compound & symmetry & case & theory & result & experiment \\
\hline
PbSn & Pm-3m & - & PBE & E$_f$ 0.07 eV per atom & - \\
SrHfRu$_2$Si$_2$ & P4mm, #99 & - & MACE-MPA-0 (machine-learned potential) & elastic constant C$_{44}$ 26.98 GPa; Voigt-Reuss-Hill Poisson ratio ν$_{VRH}$ 0.301; polycrystalline longitudinal sound velocity 4.459 km s⁻¹; isotropic aggregate V$_S$ 2.381 km s⁻¹; Debye temperature from elastic constants 290.5 K & - \\
Sr2InTaO6 & C2/m & +3% biaxial strain in the (100) plane & PBEsol & theoretical direct gap E$_g$,dir 3.676 eV & unstrained Sr2InTaO6 (P21/c): band gap 3.84 eV (powder, diffuse reflectance) \\
PbSnPBi & R3m, #160 & - & PET-MAD-S 1.6+D3(BJ) (machine-learned potential) & elastic constant C$_{11}$ 44.71 GPa; elastic constant C$_{12}$ 18.08 GPa; elastic constant C$_{13}$ 12.38 GPa; elastic constant C$_{33}$ 20.20 GPa; elastic constant C$_{44}$ -1.82 GPa & - \\
SnReS$_2$Se$_2$ & P3m1, #156 & (0001)-plane biaxial strain: -3%, cell clamped out of plane & r²SCAN+D3(BJ) & average DOS within approximately ±0.4 eV of the Fermi level 0.471 states/eV per atom; elastic strain energy 28.78 meV atom⁻¹; average of the two in-plane principal stresses (tension taken as positive) -7.279 GPa & - \\
BaLi$_2$ & P6/mmm, #191 & - & PBE & B$_0$ 11 GPa & - \\
paraelectric LiNbO3 & R-3c & - & WC & theoretical direct gap E$_g$,dir 2.542 eV & LiNbO3 (R3c): smallest direct gap 4.0 eV (single crystal, 298 K, direct transition) \\
L10 iron platinum & P4/mmm, #123 & - & PBE & magnetic moment per atom 1.61 μB per atom & net moment 1.7 μB/atom \\
GeSb$_2$Se$_4$ & - & 2D form & vdW-DF-cx & E$_f$ -0.21 eV per atom & - \\
In$_2$Ga$_2$N$_3$As & Pm, #6 & [100] axis strained uniaxially by +0.75% & PBE & mean atomic volume 16.6 Å^3/atom & - \\
Co3Cu5 & P2/m & - & EAM (force field) & B$_0$ 133 GPa & - \\
ordered Hf$_{0.5}$Zr$_{0.5}$S$_2$ & I$\bar{4}$m2, #119 & - & PBEsol & mean atomic volume 22.7 Å^3/atom & - \\